The (001) facet of TiNiSi2 (Pmmn) (14.5 Å thin film) was studied in RPBE, where its electronic density of states near the Fermi level (within about 0.2 eV) equals 0.619 states/eV per atom.

A neutral vacancy on the arsenic sublattice (site 1 of 5) in ordered Ga0.8Al0.2As (Cm) (30-atom simulation cell, with respect to the elemental phases) was studied in PBE+D3 (remark: doubtful: it includes the strain energy of another functional's geometry), where its formation energy equals 3.42 eV.

Within SevenNet-l3i5 (machine-learned potential), the (11-20) facet of ε-Hf3N2 (9.6 Å thin film) is found to have a surface energy σ of 1.61 J/m2.

Within optB88-vdW, a neutral Cu vacancy (site 2 of 2) in ScCu2AlO4 (P2/m) (32-atom cell, from the pure elements) (remark: doubtful: it includes the strain energy of another functional's geometry) is found to have a formation energy of 1.19 eV.

Within SevenNet-0 (machine-learned potential), the (110) facet of Cu (7.6 Å thin film) is found to have a surface energy σ of 1.58 J/m2. Experiment gives Cu (Fm-3m) a mean surface energy of 1.72 J/m² (at melting point).

Pd4Ni2SnGe2 (Pm) was studied in DFT-r2SCAN, where its electronic density of states near the Fermi level (within about 0.4 eV) equals 0.288 states/eV per atom.

Within PET-MAD-S 1.6 (machine-learned potential), a neutral native aluminum interstitial in ordered Ga0.5Al0.5N (P3m1) (in-plane strain: +2% biaxial, plane: (0001), cell size: 32 atoms, μi = μi(pure element)) is found to have a formation energy of 5.72 eV.

Within PET-OMat-S+D3(BJ) (machine-learned potential), a sheet of GeSSe (P3m1) (layer number N = 1) is found to have a cleavage energy Ecl of 0.33 J/m2.

Within DFT-PBE, ordered AlP0.2As0.6Sb0.2 (Cm) is found to have a length of lattice vector a of 7.084 Å, a lattice constant b of 4.090 Å and a c-axis lattice parameter of 16.90 Å.

The (0001) facet of Mn3Sn (P6_3/mmc) (6.4 Å thin film) was studied in DFT-PBEsol, where its surface energy σ equals 1.95 J/m2.

The (110) surface of AgCu2Al3 (P2/m) (4.8 Å film) was studied in DFT-r2SCAN, where its mean nearest-neighbor separation equals 2.405 Å, its slab thickness between the outermost nuclei equals 2.943 Å and its shortest interatomic distance d_min equals 2.374 Å.

Within rev-vdW-DF2, ordered ZrS0.5Se1.5 (Cm) is found to have a V/N of 24.5 Å^3/atom.

The (010) facet of ordered Mg0.6Cd0.4O (Immm) (8.9 Å thin film) was studied in r2SCAN+D3(BJ)-ATM, where its surface energy σ equals 0.98 J/m2.

Within DFT (LDA), the (001) facet of IrO2 (P4_2/mnm) (4.7 Å thin film) is found to have an electronic density of states near the Fermi level (within about 0.2 eV) of 1.012 states/eV per atom.

ordered Sc0.75Al0.25N (C2/m) was studied in DFT-PBEsol, where its ΔHf equals -1.81 eV per atom.

Within DFT (LDA), Al2NAs (P3m1) is found to have an electronic density of states near the Fermi level (within about 0.4 eV) of 0.103 states/eV per atom.

The (111) facet of Ge (H-terminated 13.1 Å slab) was studied in DFT-PBEsol, where its EA equals 4.06 eV.

Within DFT-PBEsol, Li2HfO3 (C2/c) is found to have a shortest interatomic distance d_min of 2.032 Å.

Within DFT-PBE, the (0001) facet of ordered Si0.5Ge0.5 (P-6m2) (H-terminated 6.5 Å slab) is found to have a calculated band gap of 1.05 eV. In the lab, Si0.5Ge0.5 (alloy, amorphous) shows an optical gap of 1.43 eV (film, hydrogenated a-Si,Ge:H, about 50 at.% Ge, magnetron sputtered, Tauc plot).

Within MACE-MPA-0 (machine-learned potential), a neutral vacancy on the selenium sublattice in Ge3SSeTe (P3m1) (24-atom simulation cell, with respect to the elemental phases) is found to have a formation energy of 1.62 eV.

A neutral Ti vacancy in Ti2Mo2CN (I-4m2) (30-atom cell) was studied in DFT-PBE, where its electronic density of states near the Fermi level (within about 0.4 eV) equals 0.627 states/eV per atom.

Within SCAN, an arsenic atom occupying a phosphorus lattice site (9-fold site) in MgRh6P4 (P-6m2) (substituted fraction x = 1/12) (remark: doubtful: it includes the strain energy of another functional's geometry) is found to have a substitution energy of 0.59 eV.

TiW6 (C2/m) was studied in SevenNet-l3i5 (machine-learned potential), where its ΔHf equals -0.03 eV per atom.

Within PW91, Fe4Pt3Pd (Cmmm) is found to have an electronic density of states near the Fermi level (within about 0.4 eV) of 0.760 states/eV per atom, a spin polarization near EF of -44.64 % and a largest atomic spin magnetic moment of 2.976 Bohr magnetons.

Within DFT-PBEsol, the (11-20) facet of Ge3C (R3m) (7.3 Å thin film) is found to have a calculated band gap of 0.00 eV.

Within DFT (LDA), the (11-20) facet of AgGaO2 (P3m1) (9.3 Å thin film) (remark: doubtful: the cells may differ in a second way, such as a distortion that only some of them made, so their differences needn't come from the stated change) is found to have a calculated minimum direct energy gap of 1.000 eV. Measurements on bulk AgGaO2 (Pna21) find a band gap of 2.19 eV (powder).

Within DFT (LDA), Hf2ZrTiCl16 (P1) (remark: doubtful: it includes the strain energy of another functional's geometry) is found to have a ΔHf of -1.96 eV per atom.

HgCdSeTe (R3m) was studied in DFT-PBE, where its length of lattice vector a equals 4.566 Å and its c-axis lattice parameter equals 22.28 Å.

The (110) facet of orthorhombic tridymite (SiO2) (C222_1) (13.1 Å thin film) was studied in WC, where its IP equals 6.19 eV. In experiments on SiO2 (amorphous), the ionisation energy is 9.4 eV.

Within DFT-PBEsol, Si2CGe (P3m1) is found to have a ΔHf of 0.34 eV per atom.

Within DFT-PBE, the (11-20) facet of ordered Cd0.5Zn0.5Se0.5Te0.5 (P3m1) (8.7 Å thin film) is found to have a surface energy σ of 0.21 J/m2.

Within DFT-PBEsol, a neutral tin antisite on the sulfur site in Ta3SnS6 (P6_3/mcm) (40-site supercell) is found to have an electronic density of states near the Fermi level (within about 0.4 eV) of 0.321 states/eV per atom.